Computed values

Crystal	Space group	System	Theory	Remark	Theoretical energy band gap [eV]	observed
NiAgTe	P4/nmm	-	HISS	-	0.00	-
WFe2	Fd-3m	-	HSE06	-	0.00	-
Ti₃InN₂	P6₃/mmc	-	TM	-	0.00	-
V₅NbC₂N₄	Amm2	lattice fixed to that of Ta₅NbC₂N₄	AM05	-	0.00	-
TaZnAl₂	I4̄m2	-	HISS	-	0.00	-
LaIn2	Fd-3m	-	PBEsol	-	0.00	-
ordered Ga₀.₇₅Al₀.₂₅N	P4̄3m	(001) biaxial strain, ε∥ = +2.4%, ε⊥ = 0	revTPSS	-	1.83	Ga0.75Al0.25N (alloy, P63mc): band gap = 3.95 eV (film, 106 nm, 300 K, spectroscopic ellipsometry)
SrGa₂S₂Se₂	Cccm	-	r2SCAN	-	2.62	-
ordered Ga₀.₆₂₅Al₀.₃₇₅Sb₀.₅As₀.₅	Amm2	+3% [100] uniaxial strain	B1WC	-	0.78	-
indium monotelluride	R3̄m	-0.8% (0001) biaxial strain	PBE0	-	1.58	unstrained InTe (I4/mcm): band gap = 0.22 eV (polycrystal, optical absorption)
TiVW2	F-43m	-	HSE06	-	0.00	-
α-diplatinum silicide	-	+5.4% shear deformation between [110] and [001]	HISS	-	0.00	-
Sr₄CdCuP₂As₂	Pm	-	HSE06	-	0.00	-
Heusler CeAg₂In	-	-	PBEsol	-	0.00	-
ScGe	Cmcm	-	BLYP	-	0.00	-
Co₃PdGeSi₃	R3	-	HSE06	-	0.00	-
Rb4HClBr2	P2/m	-3% uniaxial strain along [001]	HSE06	-	4.51	-
AgMnInTe3	P1	-	r2SCAN+rVV10	-	0.84	-
HgAlTeBr	P3m1	-	DD-r2SCANH	-	3.31	-
α-germanium telluride	R3m	-	LDA	doubtful: the k-points may have missed a band edge, or a crossing of bands	0.39	band gap = 0.6 eV (distorted rock salt)
ordered AuBr₀.₅I₀.₅	P4₂cm	-	rVV10	-	1.18	-
PdNi₂Ge₄	R3̄m	+4.5% (0001) biaxial strain	AM05	-	0.00	-
GaAl3P3As	R3m	-	HSE06	-	2.09	-
CaAl2S4	Cccm	-	HISS	-	5.35	CaAl2S4 (Fddd): optical gap = 4.83 eV (at 13 K, by optical absorption, on a single crystal)
KTlPdClBr3	Pm	-	r2SCAN+SOC	-	1.26	-
LaGeN2F	Cmcm	-	DD-RSH-CAM	-	3.35	-
HfRuIrAl	F4̄3m	uniaxial [111] strain of +2%, laterally clamped	PBEsol	-	0.00	-
Ge₃S₅Se	Cm	-	HISS+SOC	-	1.15	-
HfTaNb₂C₄	Cmmm	-	LDA	-	0.00	-
VTi₂SiC₄	P3m1	lattice fixed to that of TaTi₂SiC₄	HSE06	-	0.00	-
ordered Cd₀.₂Hg₀.₄Zn₀.₄S	Imm2	lattice fixed to that of CdHg₂Zn₂Se₅	HSE06	-	1.14	-
TiCrNiAl	F-43m	-	HSE06	-	0.21	-